{"compound": "1T-NiTe2", "space_group": "P-3m1", "system": "+2% biaxial strain in the (0001) plane", "method": "DFT (LDA)", "cell volume per atom [Å3/atom]": 22.2, "experiment": "unstrained NiTe2 (P-3m1): volume = 22.94 Å³/atom (diffraction)"}
{"compound": "HfVSe4", "space_group": "P-3m1", "method": "PBE+D3(BJ)", "cell volume per atom [Å3/atom]": 21.5}